## TaP in P-6m2
DFT (PBE) results
average volume per atom: 16 Å^3/atom

## CdMgLi₄O₄ in C2/m
MACE-MPA-0 (machine-learned potential) results
average volume per atom: 11 Å^3/atom

## CdPO3 in R3, -1.2% uniaxial strain along [0001]
DFT (PBEsol) results
average volume per atom: 16 Å^3/atom

## MgSiO₃ in C2/m
revPBE+D3(BJ) results
average volume per atom: 10 Å^3/atom
measured: MgSiO3 (Pbca): volume 10.42 Å³/atom (diffraction)